{"compound": "Ca1 Ga2 Y1 Zn2", "space_group": "P3̄m1, No. 164", "system": "+2% biaxial strain in the (0001) plane", "method": "DFT-PBEsol", "volume [Å³ per atom]": 20.7}
{"compound": "Ag3 Ni3 Sn2", "space_group": "P4mm, No. 99", "system": "-2.4% biaxial strain in the (001) plane", "method": "DFT (r2SCAN)", "remark": "doubtful", "energy relative to the unstrained cell [meV/atom]": 1.094}
{"compound": "Cu2ZnGeTe4", "space_group": "I-42m", "system": "+0.5% biaxial strain in the (110) plane", "method": "DFT (r2SCAN)", "lattice constant a [Å]": 6.030, "lattice constant c [Å]": 12.04, "density [g/cm³]": 5.881, "mean distance to the nearest neighbour [Å]": 2.584, "shortest distance from Te to its first shell of neighbours [Å]": 2.558, "longest distance from Te to its first shell of neighbours [Å]": 2.676, "lab value": "unstrained Cu2ZnGeTe4 (I-42m): a = 5.954 Å (reported as stannite, Cu/Zn disorder likely, X-ray diffraction); unstrained Cu2ZnGeTe4 (stannite, I-42m): density = 6.067 g/cm³ (300 K, X-ray)"}
{"compound": "Pd4 Sc1 Sr2 Y1 Zn4", "space_group": "C2/m, No. 12", "method": "DFT-PBEsol", "computed band gap [eV]": 0.00}
{"compound": "Mg2Cd2SSe3", "space_group": "P3m1", "method": "MS1", "volume [Å³ per atom]": 27.0}
{"compound": "Co4 Cu1 Fe1 Pt6", "space_group": "Pmm2, No. 25", "method": "hybrid DFT (HSE06)", "remark": "doubtful: the cell isn't fully relaxed", "net moment [μB per atom]": 1.23}
{"compound": "Cu1 F4 Na2", "space_group": "P2₁/c, No. 14", "method": "vdW-DF", "volume [Å³ per atom]": 13.3, "lab value": "volume = 12.26 Å³/atom (diffraction)"}
{"compound": "Ge1 Hf2 Pt1", "space_group": "P2₁/m, No. 11", "system": "+1.5% biaxial strain in the (001) plane", "method": "DFT-PBEsol", "volume [Å³ per atom]": 18.7}
{"compound": "Co1 Ru5 Sn6", "space_group": "C2/m, No. 12", "method": "DFT (r2SCAN)", "volume [Å³ per atom]": 19.4}
{"compound": "Au1 Cu1 Mg3 Y2", "space_group": "Amm2, No. 38", "method": "MN15-L", "density of states within about 0.2 eV of the Fermi level [states/eV per atom]": 0.667}
{"compound": "Cu3 Mn1 Zn4", "space_group": "P4/mmm, No. 123", "system": "-1.5% biaxial strain in the (100) plane", "method": "DFT (r2SCAN)", "remark": "doubtful", "energy relative to the unstrained cell [meV/atom]": 2.890, "mean in-plane stress, positive in tension [GPa]": -2.275}
{"compound": "Cr3 Mo4 Nb2", "space_group": "P3̄m1, No. 164", "method": "DFT-PBEsol", "lowest optical phonon at the zone centre (negative if imaginary) [cm⁻¹]": 133.2}
{"compound": "Ni1 W1", "space_group": "Pm3̄m, No. 221", "method": "DFT (r2SCAN)", "computed band gap [eV]": 0.00}
{"compound": "Mg1 Ni4 Si3 Y2", "space_group": "P4̄m2, No. 115", "method": "rMGGAC", "remark": "doubtful: the run may have ended in a false, metastable or unconverged electronic or spin state", "density of states within about 0.2 eV of the Fermi level [states/eV per atom]": 0.585}
{"compound": "C₁₁H₆ClO₃P", "space_group": "P1̄, No. 2", "system": "at 4.5 GPa", "method": "r2SCAN+D3(BJ)", "lattice constant a [Å]": 6.366, "lattice constant b [Å]": 7.963, "lattice constant c [Å]": 9.401, "density [g/cm³]": 2.076, "mean distance to the nearest neighbour [Å]": 1.244, "shortest distance from O to its first shell of neighbours [Å]": 1.201}
{"compound": "Cu1 Sn1 Sr1", "space_group": "P6₃/mmc, No. 194", "method": "vdW-DF-C09", "remark": "doubtful: it relaxed to a cell whose proportions differ from the given one's by over 8%", "lowest optical phonon at the zone centre (negative if imaginary) [cm⁻¹]": 69.31}
{"compound": "AuMnO2", "space_group": "R-3m", "method": "DFT (r2SCAN)", "remark": "doubtful", "lattice constant c [Å]": 18.26}
{"compound": "Ni1 Pd1 Pt10", "space_group": "P2/m, No. 10", "method": "PET-OMat-S (machine-learned potential)", "energy of formation [eV per atom]": 0.01}
{"compound": "elemental nitrogen", "space_group": "C222₁, No. 20", "method": "HSE06+BSE", "median energy of the optical transitions [eV]": 11.61}
{"compound": "Ag1 Au1 La1", "space_group": "I4mm, No. 107", "method": "PBEsol+U", "density of states within about 0.2 eV of the Fermi level [states/eV per atom]": 0.521, "mean Fermi velocity [10⁵ m/s]": 5.936}
{"compound": "F3 Ga1 V1", "space_group": "Pm3̄m, No. 221", "system": "-1% biaxial strain in the (001) plane", "method": "r2SCAN+rVV10", "net moment [μB per atom]": 0.00}
{"compound": "Ga2 In4 Se3 Te3", "space_group": "P3m1, No. 156", "method": "vdW-DF", "mean electron mass [electron masses]": 0.09}
{"compound": "Au2 Li1 Mn1", "space_group": "Fm3̄m, No. 225", "method": "DFT-PBEsol", "volume [Å³ per atom]": 15.0}
{"compound": "Co1 Ni1 Pd2", "space_group": "P6̄m2, No. 187", "method": "DFT (r2SCAN)", "spin polarisation near the Fermi level [%]": -72.48, "shear modulus (Hill average) [GPa]": 65.80, "Young's modulus (Hill average) [GPa]": 176.7, "elastic constant C11 [GPa]": 288.4, "elastic constant C12 [GPa]": 160.9, "elastic constant C13 [GPa]": 117.5}
{"compound": "MnS", "space_group": "P42/mnm", "system": "at 5 GPa", "method": "DFT (r2SCAN)", "mean electron mass [electron masses]": 1.53}
{"compound": "Au2 Mo1", "space_group": "Cmcm, No. 63", "method": "hybrid DFT (HSE06)", "computed band gap [eV]": 0.00}
{"compound": "Ge1 Mn1 Rh1 Ti1", "space_group": "F4̄3m, No. 216", "method": "hybrid DFT (HSE06)", "computed smallest direct gap [eV]": 1.517, "shear modulus (Hill average) [GPa]": 135.0, "Young's modulus (Hill average) [GPa]": 338.0, "elastic constant C11 [GPa]": 394.2, "elastic constant C12 [GPa]": 143.1, "elastic constant C44 [GPa]": 141.7}
{"compound": "Co2 Ge3 Ti3 W1", "space_group": "Amm2, No. 38", "method": "HISS", "density of states within about 0.2 eV of the Fermi level [states/eV per atom]": 0.332}
{"compound": "ordered GeS₀.₂Te₀.₈", "space_group": "C2/m, No. 12", "method": "hybrid DFT (HSE06)", "computed smallest direct gap [eV]": 0.499}
{"compound": "Au4 W1", "space_group": "I4/m, No. 87", "system": "+1% uniaxial strain along [100]", "method": "EAM (force field)", "volume [Å³ per atom]": 17.4}
{"compound": "As5 P1", "system": "two-dimensional (2D) nanosheet", "method": "DFT-PBEsol", "remark": "doubtful: the gap is so narrow that the bands may be inverted", "hole mass (harmonic mean over directions) [m_e]": 0.166}
{"compound": "Al5 Cu3 Ni1 Ru1", "space_group": "P4mm, No. 99", "method": "DFT (r2SCAN)", "density [g/cm³]": 6.306, "mean distance to the nearest neighbour [Å]": 2.534, "lattice constant a [Å]": 2.980, "lattice constant c [Å]": 14.39, "mean distance from the Ru site to its 14 nearest neighbours [Å]": 2.712}